Computed values

[hybrid DFT (HSE06)] lithium aluminum ditelluride (P4̄m2): computed smallest direct gap = 2.40 eV
[r2SCAN+rVV10] As₄Hg₃I₂O₁₂ (P1̄): ΔEf = -1.06 eV atom⁻¹
[hybrid DFT (HSE06)] K₂Te₂Zn (Ibam): computed bandgap energy = 2.91 eV; vs experiment: band gap = 3.0 eV (powder, optical)
[the study of a defect (r2SCAN, against HSE06's band edges)] AuO₂Sc (R3̄m), Cr dopant on a Sc site: formation energy of the defect with the Fermi level at mid-gap, under growth conditions that favour it = 0.56 eV
[hybrid DFT (HSE06)] O₆Sn₂Ti (Pnn2): average volume per atom = 11.5 A^3/atom
[DFT (r2SCAN)] PrNi (Cmcm): compression modulus = 62 GPa
[DFT (r2SCAN)] Cs₂Pd₉Pt₆Te₃₀ (0001) (P3̄1m), slab: large: ΔE_OH* (r2SCAN) = 0.33 eV, ΔE_OOH* (r2SCAN) = 3.31 eV, r2SCAN adsorption energy difference (OH minus OOH) = -2.98 eV
[DFT (r2SCAN)] MoSbSn (P4/mbm): average volume per atom = 20.8 A^3/atom
[DFT (r2SCAN)] C₅Cr₇ (C2/m): mass per unit volume = 5.84 g/cm³, decomposition energy ΔEd (compound minus competing phases) = 59 meV/atom, cohesive energy (E_coh) = 5.15 eV atom⁻¹, Fermi-level density of states = 0.57 per eV per atom
[r2SCAN+rVV10] Pb7SnTe8 (Fm-3m), (100) surface: surface formation energy = 0.35 J/m²
[the study of a defect (r2SCAN+rVV10, against HSE06's band edges)] beryllium telluride (P4₂/mnm), H interstitial defect: formation energy of the defect with the Fermi level at mid-gap, under growth conditions that favour it = 1.39 eV
[DFT (r2SCAN)] Mg2Al4B2O11 (C2/c), (110) surface: surface formation energy = 1.33 J/m²
[hybrid DFT (HSE06)] trilithium nitride (Pm3̄m): ΔEf = -0.37 eV atom⁻¹; vs experiment: Li3N (P6/mmm): formation enthalpy = -165 kJ/mol (298 K)
[DFT (r2SCAN)] Ge₂Ni₄Sc (310) (P4₂/mnm), spin-unpolarized: electron work function = 4.26 eV
[DFT (r2SCAN)] AgAsNa₄Se (Imma), neutral missing Ag atom, Ag-rich chemical potentials: defect formation energy = 0.96 eV
[hybrid DFT (HSE06)] AlCs₂F₆In (Fm3̄m): computed bandgap energy = 5.50 eV